Compound; Symmetry; System; Functional; Remark; Static relative permittivity; measured
Li3GaN2; Ia-3; -; DFT (r2SCAN); -; 10.7; -
MgS; No. 216; -; DFT (PBEsol); -; 6.7; MgS (rock salt, Fm-3m): static permittivity 11
scheelite-type CaMoO4; -; (001) biaxial strain, ε_∥ = +2%, ε_⊥ = 0; DFT (PBEsol); -; 12.7; unstrained CaMoO4 (I41/a): static permittivity 10.79
tetragonal double perovskite Cs2AgAuCl6; -; +0.8% axial strain in the [001] direction; DFT (PBEsol); doubtful; 14.1; -
InAlO3; No. 161; (0001) biaxial strain, ε = -1%; DFT (PBEsol); -; 13.0; -
NaHTe; No. 11; -; DFT (r2SCAN); -; 9.0; -
KCNSe; Pbcm; -; DFT (PBEsol); -; 6.7; -
LiAlW2O8; No. 164; -; DFT (PBEsol); -; 10.4; -
beta-cristobalite-type GeO2; I-42d; -; DFT (PBEsol); -; 5.2; GeO2 (P42/mnm): static permittivity 14.5 (single crystal, in the basal plane, infrared reflectance)
InGaMgS4; No. 160; -; DFT (PBEsol); doubtful; 15.4; -
Cd3MgSSe3; P3m1; -; DFT (PBEsol); doubtful; 9.8; -
CsZnCoH6; No. 149; -; DFT (PBEsol); -; 11.1; -
Sc2CuAgO4; No. 187; -; DFT (PBEsol); -; 13.4; -
InAlS2; No. 8; -; DFT (PBEsol); doubtful; 26.8; -
Sr2AgO2I; R-3m; -; SOGGA; -; 8.0; -
Zn3InAlSe6; No. 146; -; DFT (PBEsol); doubtful; 10.5; -
GaInP2; No. 156; -; DFT (PBEsol); doubtful; 13.3; -
LaCN2Cl; No. 11; (001) biaxial strain, ε_∥ = -3.6%, ε_⊥ = 0; DFT (PBEsol); -; 11.5; -
CsCdN3O6; R3; -; DFT (PBEsol); -; 6.8; -
MgCd2ZnSe4; No. 111; -; DFT (PBEsol); doubtful; 9.9; -
CdPb2SnS4; No. 12; -; DFT (PBEsol); doubtful; 109.1; -
Sr2SnGeP4; No. 82; -; DFT (PBEsol); doubtful; 21.5; -
LiBa2AgP2; No. 187; -; DFT (PBEsol); doubtful; 26.4; -
Li2PbO3; Cmc21; -; DFT (PBEsol); doubtful; 10.5; -
Na3LuCl6; No. 148; -; DFT (PBEsol); -; 6.6; -
Hf3ZrO8; Amm2; -; DFT (r2SCAN); doubtful: two programs disagree under PBEsol; 91.1; -
MgZn3O4; No. 6; -0.75% axial strain in the [001] direction; DFT (PBEsol); doubtful; 8.7; -
HfOS; No. 198; -; DFT (r2SCAN); -; 15.4; -
AuInS2; No. 84; -; DFT (PBEsol); doubtful: it relaxed to a cell whose proportions differ from the given one's by over 8%; 6.8; -
C4H12I4N2; No. 2; under 8 GPa pressure; DFT (r2SCAN); -; 9.3; -
SiO2; No. 141; -; DFT (PBEsol); -; 8.9; SiO2 (amorphous): static permittivity 3.78 (298 K)
chalcopyrite LiGaTe2; No. 122; -; DFT (PBEsol); -; 10.0; -